Calculated properties

With DFT-PBEsol, we obtain for Na2GeMoN4 (I-4) a ΔEf of -0.38 eV/atom.

With DFT-HSE06, we obtain for Sr2SnO4 (Fddd) (remark: doubtful: it includes the strain energy of another functional's geometry) a ΔEf of -2.39 eV/atom.

With DFT-HSE06, we obtain for ZrAg6Al (P4/mmm) a ΔEf of -0.01 eV/atom.

With rVV10, we obtain for FeTa2TeS5 (Cm) a ΔEf of -0.78 eV/atom.

Calculations on TaWMo2Si2Ge6 (Imm2) with DFT-PBEsol yield a ΔEf of -0.25 eV/atom.

Calculations on In5AsSb4 (Cmmm) with DFT-r2SCAN yield a ΔEf of 0.09 eV/atom.

As measured, IrGe (Pnma) has a formation enthalpy of -66.2 kJ/mol (by direct synthesis calorimetry). Calculations on IrGe (P6_3mc) with DFT-HSE06 yield a ΔEf of 0.21 eV/atom.

With DFT-r2SCAN, we obtain for PbTaNO2 (P4mm) a ΔEf of -1.76 eV/atom.